DFT results

formula & space group & system & theory & remark & volume [Å³/atom] & observed \\
\hline
tetragonal Ti$_3$NbZn$_2$ & P4/mmm & - & HSEsol & - & 15.8 & - \\
MnCoNiCd & F-43m & - & DFT (r2SCAN) & - & 13.6 & - \\
monoclinic Ba$_3$Sr$_2$CaSi$_2$Cl$_4$ & C2 & - & DFT (PBEsol) & doubtful: it relaxed to a cell whose proportions differ from the given one's by over 8% & 31.5 & - \\
rhombohedral NbV$_2$C$_2$ & R$\bar{3}$m & - & vdW-DF3-opt1 & - & 11.0 & - \\
SrYScTe4 & P2/m & +0.8% biaxial strain in the (001) plane & DFT (r2SCAN) & - & 36.5 & - \\
tetragonal ZrNbSb & I4/mmm & - & DFT (PBEsol) & - & 20.6 & - \\
orthorhombic Sc$_5$SbBi$_4$ & Immm & - & vdW-DF3-opt1 & - & 25.9 & - \\
tetragonal Rb$_2$HgF$_5$ & P4/mmm & - & DFT (PBEsol) & - & 20.9 & - \\
tetragonal HfZrN$_2$O & I4mm & at 12 GPa & DFT (r2SCAN) & - & 16.4 & - \\
monoclinic Mo$_2$SSe$_2$Te & Pm & +2% biaxial strain in the (001) plane & SevenNet-l3i5+D3(BJ) (machine-learned potential) & - & 20.8 & - \\
tetragonal ScTaO$_4$ (scandium orthotantalate) & I$\bar{4}$m2 & - & DFT (r2SCAN) & - & 13.2 & - \\
tetragonal Ti$_3$Ru$_2$Au & P4/mmm & - & r2SCAN+SOC & - & 15.3 & - \\
tetragonal TaRuN & P4/nmm & - & r2SCAN+rVV10 & - & 11.9 & - \\
Ni3AuIn4 & Im-3m & - & r2SCAN-L & - & 16.8 & - \\
antifluorite dipotassium telluride & - & +1.5% uniaxial strain along [001] & DFT (r2SCAN) & - & 46.0 & unstrained K2Te (Fm-3m): volume 45.15 Å³/atom (diffraction) \\
tetragonal LiK$_3$S$_2$ & P$\bar{4}$m2 & - & GAM & - & 31.0 & - \\
cubic IrPdZnGa & F$\bar{4}$3m & - & DFT (PBEsol) & - & 13.7 & - \\
orthorhombic BaCa$_3$S$_4$ & Cmmm & - & vdW-DF2 & - & 26.9 & - \\
Ga2AlBSb4 & I-42m & - & DFT (PBEsol) & - & 25.6 & - \\
orthorhombic CsRb$_3$TeSe & I2$_1$2$_1$2$_1$ & - & hybrid DFT (HSE06) & - & 49.7 & - \\
Sc2TeSe & R3m & - & DFT (PBEsol) & - & 21.8 & - \\
tetragonal CaSnTe$_2$ & P4/mmm & -1.5% biaxial strain in the (001) plane & DFT (PBEsol) & - & 30.3 & - \\
trigonal ZrPtS$_3$Te & P3m1 & +1% biaxial strain in the (0001) plane & HSE06+D3(BJ) & - & 21.6 & - \\
tetragonal BaPt$_2$Cu$_2$ & I4/mmm & - & optPBE-vdW & - & 20.6 & - \\